{"compound": "B1 InAs", "system": "-4.5% strain applied along the [110] axis", "method": "HISS", "average volume per atom [Å³ per atom]": 22.1, "lab value": "unstrained InAs (F-43m): volume 27.79 Å³/atom (diffraction)"}
{"compound": "orthorhombic Sn₃Pb₂Si₃", "space_group": "Amm2, #38", "system": "at 1 GPa", "method": "MACE-MPA-0 (machine-learned potential)", "average volume per atom [Å³ per atom]": 30.0}